DFT results

Crystal	Space group	System	Functional	Remark	Result	lab value
SnBi4Te7	No. 164	-0.75% biaxial strain parallel to (0001)	HSE06@PBE	doubtful: the step to a band edge, which was taken from another method's bands, may not hold here	theoretical direct gap Eg,dir 0.607 eV	-
NaH4N3C3O4	P-1	-	PBE+D3(BJ)	-	volume per atom 9.9 Å^3/atom	volume 9.97 Å³/atom (296 K, diffraction)
HfZrO4	Pc	-	PBE0@PBE	-	theoretical band gap 6.68 eV	-
ordered SnS0.5Te0.5	-	2D slab	DFT-PBE	-	VBM depth below vacuum 4.10 eV	-
TiVNbN3	P3m1	-	RPBE	-	N(E) within ~0.2 eV of EF 0.574 states/eV per atom	-
Hf2Zr3CN4	R-3m	-1% biaxial strain in the (0001) plane	DFT-r2SCAN	-	strain perpendicular to the (0001) plane 0.797 %	-
beta-NaFeO2-type magnesium silicon nitride	-	-	WC	-	theoretical direct gap Eg,dir 4.582 eV	MgSiN2 (Pna21): smallest direct gap 6.35 eV (film, optical transmittance)
RuFeS4	No. 10	+0.5% biaxial strain parallel to (010)	DFT-PBEsol	without LO-TO splitting	highest phonon wavenumber at q = 0 (without LO–TO splitting) 473 cm⁻¹	-